Within r²SCAN-L, tetragonal CrMnPt$_{6}$ [P4/mmm] is found to have a magnetic moment of 0.91 μB/atom.

Ge5SnSTeSe4 [Cm] was studied in r2SCAN meta-GGA (remark: doubtful: it includes the strain energy of another functional's geometry), where its E$_{form}$ equals -0.15 eV/atom.

Within PBEsol+DMFT, monoclinic Fe$_{3}$Au$_{5}$ [P2/m] (in the Fe$_{3}$Ir$_{5}$ lattice) is found to have a largest long-lived d-shell local moment in the paramagnetic state of 2.433 μ_B and a maximum short-time (τ = 0) d-shell moment of 2.635 μ_B.

Within DFT (PBEsol), hexagonal La$_{12}$PdAuIn$_{4}$ [P$\bar{6}$2m] ((0001) biaxial strain, ε$_{∥}$ = -2.25%, ε$_{⊥}$ = 0) is found to have a calculated bandgap energy of 0.00 eV.

Within DFT (PBEsol), Te2SeSO8 [Cm, No. 8] (uniaxially strained by -2.4% along [100], zero transverse strain) is found to have a strain energy of 2.693 meV per atom and a uniaxial stress (tension positive) of -2.071 GPa.

tetragonal TaRu$_{2}$Al$_{2}$Ge [I4/mmm] was studied in DFT (PBEsol) (remark: without LO-TO splitting), where its ω$_{max}$(Γ) equals 378 cm⁻¹.

Ta7W [Cmmm] was studied in r2SCAN meta-GGA, where its lattice parameter along the a axis equals 6.578 Å, its unit cell dimension b equals 13.18 Å, its c equals 3.285 Å, its volumetric mass density equals 16.92 g/cm³, its mean nearest-neighbor separation equals 2.827 Å and its shortest center-to-vertex distance in the W coordination polyhedron equals 2.805 Å.

Within r2SCAN meta-GGA, monoclinic CuSeF [C2/m] (remark: doubtful: it includes the strain energy of another functional's geometry) is found to have an E$_{form}$ of -0.75 eV/atom.

monoclinic Ge$_{2}$H$_{4}$O$_{2}$SSe [Pc] (under an applied pressure of 3 GPa) was studied in optB88-vdW, where its orientationally averaged effective hole mass (harmonic average) equals 1.067 m0.

Within DFT (PBEsol), UFe3B2 [P6/mmm] (+1.5% biaxial strain in the (0001) plane) is found to have an atomic volume of 10.5 Å³ per atom. As measured, unstrained UFe3B2 (P6/mmm) has a volume of 11.04 Å³/atom (diffraction).

monoclinic Zn$_{4}$SeTe$_{2}$S [Cm] (under uniaxial strain of -0.8% in the [001] direction) was studied in DSH, where its calculated minimum direct band gap equals 2.150 eV.

Within DFT-LDA, orthorhombic TaZr$_{2}$C [Cmmm] is found to have a density of electronic states g(E) within roughly 0.2 eV on either side of the Fermi level of 0.579 states/eV per atom and an average v$_{F}$ of 3.646 10⁵ m/s.